- MgNi2Sb [Fm-3m], Pd substituting for Ni, 1 in 16: HSE06 hybrid DFT ΔE_sub -0.7 eV
- Cs2Cd2OSe2 [C2/m], (010) surface, 8.7 Å film: HISS+SOC theoretical direct band gap 2.818 eV
- C5NbSi2Ti2 [P3m1]: DFT-LDA density of states within about 0.4 eV of the Fermi energy 0.322 states/eV per atom
- SrCuSi3 [I4mm], In substituting for Si (5-fold site), 1 in 27: vdW-DF2 ΔE_sub 0.1 eV
- SrGe2 (strontium digermanide) [R-3m], (11-20) facet, 6.2 Å thick: DFT-LDA electron work function 3.4 eV
- TiS3 (titanium trisulfide) [P2_1/m], Ni_Ti defect, substitution level 1/8: rVV10 theoretical width of the largest electronic gap close to EF 0.237 eV, theoretical HOMO-LUMO gap 0.237 eV; vs expt.: undoped TiS3 (P21/m): band gap 1.3 eV
- Cu6InSn [P-6m2], (11-20) surface, 8.1 Å film: DFT (PBEsol) surface energy σ 1.2 J/m2
- Pb2SeTe [Pmmn]: r2SCAN0+SOC theoretical width of the largest electronic gap close to EF 0.676 eV, theoretical HOMO-LUMO gap 0.676 eV; vs expt.: PbSe0.5Te0.5 (alloy, Fm-3m): band gap 0.3 eV (300 K, optical gap)
- Hf6In2N [Fm-3m]: DFT-LDA heat of formation -0.7 eV atom⁻¹
- BiCa2Pd2, (100) surface slab, around 8 Å in thickness, indices relative to the ordered structure's axes: r2SCAN meta-GGA (remark: doubtful) density of states within about 0.2 eV of the Fermi energy 0.315 states/eV per atom
- Sc4Zr [C2/m]: HSE12s density of states within about 0.4 eV of the Fermi energy 1.232 states/eV per atom
- La2PtSi [P21/m]: PET-OMAD-S (machine-learned potential) shear modulus (VRH average) 16.03 GPa, Young's modulus (Voigt–Reuss–Hill average) 44.93 GPa, maximum zone-centre vibrational frequency of the computational cell 288.2 cm^-1, Hill-averaged Poisson ratio 0.401, polycrystalline longitudinal sound velocity 3.416 km s⁻¹, transverse elastic wave velocity in the polycrystal 1.389 km s⁻¹